With DFT (LDA), we obtain for Hf3 In1 N2 (P6_3/mmc) an elastic shear modulus of 116 GPa and a Young's modulus of elasticity of 292 GPa.

With DFT-HSE06, we obtain for Ni2In-type CaF2 (P63/mmc) a calculated minimum vertical gap between the valence and conduction bands of 8.32 eV. Measurements on CaF2 (Fm-3m) find a smallest direct gap of 12.1 eV (far-UV reflectance).

With r²SCAN+rVV10, we obtain for Cu2 Ni3 Se8 (R-3m) an average surface energy γ_avg of the Wulff particle of 0.36 J/m^2 and an elongation ratio of the Wulff shape of 1.

Calculations on Mn2FeReO6 (P21/c) with r²SCAN+U yield a formation energy from the elements of -1.83 eV atom⁻¹.

Calculations on Ir1 Sb2 Tm5(1 0 0) (Pbam) with DFT-r2SCAN (remark: on (100), O next to Tm, H to Ir and Tm) yield a DFT-r2SCAN reaction barrier for H2O dissociation from the adsorbed molecular precursor of 0.25 eV, an adsorption energy ΔE_ads of H2O dissociated into neighboring fragments, calculated with r2SCAN of -3.13 eV and a transition-state (TS) energy for H2O splitting at the r2SCAN level of -0.738 eV.

Calculations on Cd1 Mg2 O4 Zn1 (I-42m) with DFT-HSE06 yield a calculated minimum vertical gap between the valence and conduction bands of 2.99 eV.

Calculations on Ca3 Cu4 Ge4 (Immm) with r²SCAN+rVV10 yield a formation energy from the elements of -0.44 eV atom⁻¹.

With DFT-r2SCAN, we obtain for Si1 W2(3 3 2) (I4/mcm) a surface energy σ of 2.70 J/m^2.

With DFT-HSE06, we obtain for Au1 Cu1 S2 Se2 Si1 Zn1 (P2_1) a calculated minimum vertical gap between the valence and conduction bands of 2.33 eV.

Calculations on Co5 Fe2 (C2/m) with the RPA on formation and cohesion (on r²SCAN's orbitals) (remark: from ferromagnetic hcp Co) yield a formation energy from exact exchange plus RPA correlation (EXX+RPA) of -0.04 eV atom⁻¹.

With the study of doping limits (r²SCAN, against HSE06's band edges), we obtain for lithium niobite (LiNbO2) an n-type doping limit below the conduction band minimum of 0.43 eV and a Fermi-level limit for hole doping, measured upward from the top of the valence band of -1.02 eV.

With DFT-r2SCAN, we obtain for Fe5 Si1 (P-3m1) an elongation ratio of the Wulff shape of 1, an equilibrium morphology flatness of 1, an average surface energy γ_avg of the Wulff particle of 2.36 J/m^2, a nanoparticle formation energy (size 5 nm) of 0.053 eV atom⁻¹ and an equilibrium crystal shape (ECS) sphericity Ψ of 0.97.